In₆Zr₃HfMg₂ in I4mm (under 3 GPa) was studied in r2SCAN meta-GGA (remark: without LO-TO splitting), where its highest phonon wavenumber at q = 0 (without LO–TO splitting) equals 245 1/cm.

MgRb₂CsBr₅ in Immm ((100) plane strained biaxially by +1.5%, remaining dimensions unchanged) was studied in r2SCAN+D3(BJ) (remark: without LO-TO splitting), where its highest phonon wavenumber at q = 0 (without LO–TO splitting) equals 245 1/cm.

Within PET-OMAD-S+D3(BJ) (machine-learned potential), CuHg2GaTe3S in Cm (+2.4% biaxial strain in the (001) plane) (remark: without LO-TO splitting) is found to have a highest phonon wavenumber at q = 0 (without LO–TO splitting) of 299 1/cm.

Within r2SCAN meta-GGA, GaIn₄P₄Sb in Imm2 (remark: without LO-TO splitting) is found to have a highest phonon wavenumber at q = 0 (without LO–TO splitting) of 333 1/cm.

Within GFN1-xTB (tight binding), Co₃Si in P6₃/mmc (biaxial ε_∥ = +3%, (101̄0) plane) (remark: without LO-TO splitting) is found to have a highest phonon wavenumber at q = 0 (without LO–TO splitting) of 391 1/cm.

Within HSE06 hybrid DFT, Al₃B₂As₅ in Imm2 (remark: without LO-TO splitting) is found to have a highest phonon wavenumber at q = 0 (without LO–TO splitting) of 618 1/cm.

SiGe4C in P3m1 was studied in GFN1-xTB (tight binding) (remark: without LO-TO splitting), where its highest phonon wavenumber at q = 0 (without LO–TO splitting) equals 524 1/cm.

Within r2SCAN meta-GGA, Ca₂V₂O₇ (calcium pyrovanadate) in P1̄ (-1.5% strain applied along the [010] axis) (remark: without LO-TO splitting) is found to have a highest phonon wavenumber at q = 0 (without LO–TO splitting) of 954 1/cm.

Within r2SCAN meta-GGA, AlInPAs in R3m (remark: without LO-TO splitting) is found to have a highest phonon wavenumber at q = 0 (without LO–TO splitting) of 419 1/cm.

Mn3Pt2 in P4/mmm (+1% uniaxial strain along [100]) was studied in PET-OMat-S (machine-learned potential) (remark: not the ground state; without LO-TO splitting), where its highest phonon wavenumber at q = 0 (without LO–TO splitting) equals 254 1/cm.

Within DFT (PBEsol), GaLaOSe₂ in Aem2 (remark: without LO-TO splitting) is found to have a highest phonon wavenumber at q = 0 (without LO–TO splitting) of 457 1/cm.

Within HSE06 hybrid DFT, CaRbSbBr₆ in P312 (remark: without LO-TO splitting) is found to have a highest phonon wavenumber at q = 0 (without LO–TO splitting) of 209 1/cm.

Within PET-MAD-S 1.6 (machine-learned potential), BaCuSbSe3 in P21/m (remark: without LO-TO splitting) is found to have a highest phonon wavenumber at q = 0 (without LO–TO splitting) of 183 1/cm.

LiRh₂Zr in P4/mmm (+3.6% shear, axes [110] and [001]) was studied in SOGGA11 (remark: without LO-TO splitting), where its highest phonon wavenumber at q = 0 (without LO–TO splitting) equals 530 1/cm.

Sc2MnNi2Sn in P-3m1 (on the lattice of Sc2MnRu2Sn) was studied in DFT (PBEsol) (remark: without LO-TO splitting), where its highest phonon wavenumber at q = 0 (without LO–TO splitting) equals 250 1/cm.

BeO (beryllia) in P6₃/m was studied in r2SCAN meta-GGA (remark: without LO-TO splitting), where its highest phonon wavenumber at q = 0 (without LO–TO splitting) equals 1058 1/cm. In the lab, BeO (bromellite, P63mc) shows a highest zone-centre phonon of 1097 cm⁻¹ (Raman).

ZrHf₃N₂ in Amm2 (in the ZrTi₃N₂ lattice) was studied in DFT (PBEsol) (remark: without LO-TO splitting), where its highest phonon wavenumber at q = 0 (without LO–TO splitting) equals 796 1/cm.

GdNbO4 in P2/c was studied in CHGNet 0.3.0 (machine-learned potential) (remark: without LO-TO splitting), where its highest phonon wavenumber at q = 0 (without LO–TO splitting) equals 704 1/cm.

BiCu₄In₄Sb₃ in P4̄3m was studied in MACE-MPA-0 (machine-learned potential) (remark: without LO-TO splitting), where its highest phonon wavenumber at q = 0 (without LO–TO splitting) equals 125 1/cm.

Within DFT (PBEsol), Ru₂HfSb in P4/mmm (remark: without LO-TO splitting) is found to have a highest phonon wavenumber at q = 0 (without LO–TO splitting) of 209 1/cm.

InSc₃ in P6₃/mmc (in the Ti₃In lattice) was studied in DFT (PBEsol) (remark: without LO-TO splitting), where its highest phonon wavenumber at q = 0 (without LO–TO splitting) equals 323 1/cm.

mitrofanovite Pt3Te4 in R-3m was studied in rVV10 (remark: without LO-TO splitting), where its highest phonon wavenumber at q = 0 (without LO–TO splitting) equals 144 1/cm. Experiment gives Pt3Te4 (R-3m) a highest zone-centre phonon of 187.2 cm⁻¹ (film, Raman).

InAl3P3Bi in P3m1 (at 3 GPa) was studied in PET-MAD-S 1.6 (machine-learned potential) (remark: without LO-TO splitting), where its highest phonon wavenumber at q = 0 (without LO–TO splitting) equals 464 1/cm.

Ra2YSbO6 in Fm-3m was studied in r2SCAN meta-GGA (remark: without LO-TO splitting), where its highest phonon wavenumber at q = 0 (without LO–TO splitting) equals 722 1/cm.